r2SCAN+rVV10 predicts that Zn$_{2}$Ni$_{2}$WTi (P$\bar{3}$m1) has a volume of 12.8 Å³ per atom.
r2SCAN predicts that Co$_{4}$Mo$_{3}$Mn (I4/mmm) has a volume of 12.3 Å³ per atom.
rev-vdW-DF2 gives In$_{4}$TaHf (P4/mmm) (+2% biaxial strain in the (001) plane) a volume of 23.3 Å³ per atom.
HSE06 predicts that Sc2Sn (I4/mmm) has a volume of 23.2 Å³ per atom.
PBEsol predicts that NaGeAs (P6$_{3}$mc) has a volume of 23.3 Å³ per atom.
MACE-MPA-0 (machine-learned potential) predicts that ZnVTi$_{2}$ (P4/mmm) has a volume of 15.5 Å³ per atom.
LDA predicts that TaRe (Pm-3m) has a volume of 15.6 Å³ per atom.
HSE06 predicts that Bi$_{3}$GaHf$_{2}$ (P$\bar{4}$m2) (-4.5% biaxial strain in the (001) plane) has a volume of 22.4 Å³ per atom.
MS2 predicts that GaSr$_{2}$Si (Amm2) has a volume of 29.4 Å³ per atom.
HSE06 gives NaGaO2 (R-3m) (+1% biaxial strain in the (0001) plane) a volume of 10.4 Å³ per atom. Experiment gives unstrained NaGaO2 (Pna21) a volume of 13.12 Å³/atom (diffraction).
vdW-DF3-opt2 gives Os$_{2}$Mn$_{2}$YLaP$_{4}$ (C222) a volume of 15.8 Å³ per atom.
r2SCAN predicts that pyrite-type silicon(IV) oxide (at 3 GPa) has a volume of 7.2 Å³ per atom. In experiments on SiO2 (P3221) at ambient pressure, the volume is 12.54 Å³/atom (diffraction).
PET-OMat-S+D3(BJ) (machine-learned potential) predicts that zinc-blende beryllium monosulfide (F$\bar{4}$3m) has a volume of 14.0 Å³ per atom.
PBEsol gives Al$_{2}$GaSb$_{3}$ (I$\bar{4}$m2) a volume of 29.1 Å³ per atom.
PBEsol gives LiN3 (C2/m) a volume of 10.6 Å³ per atom.
PBEsol gives AlGaInSb$_{3}$ (P3m1) a volume of 30.7 Å³ per atom.
EAM (force field) predicts that L21 AlPd$_{2}$Zr (+3% biaxial strain in the (001) plane) has a volume of 17.9 Å³ per atom.
TM predicts that Rb2AcYS4 (P2/m) has a volume of 29.6 Å³ per atom.
PBEsol predicts that Sn$_{2}$ZrO$_{6}$ (P$\bar{3}$1m) has a volume of 12.2 Å³ per atom.
HSE06 gives Ti4V (I4/m) a volume of 16.5 Å³ per atom.
MACE-MPA-0 (machine-learned potential) gives A15 wolfram (-2.4% biaxial strain in the (110) plane) a volume of 15.9 Å³ per atom. As measured, unstrained W (Pm-3n) has a volume of 16.42 Å³/atom (diffraction).
PBEsol predicts that CGe2Si2 (R3m) has a volume of 16.7 Å³ per atom.
r2SCAN gives Cd3PBrI2 (Pm) (+0.75% uniaxial strain along [010]) a volume of 35.6 Å³ per atom.
MACE-MPA-0 (machine-learned potential) predicts that ZnIrBa$_{2}$O$_{6}$ (Fm$\bar{3}$m) (at 12 GPa) (remark: not the ground state) has a volume of 12.8 Å³ per atom.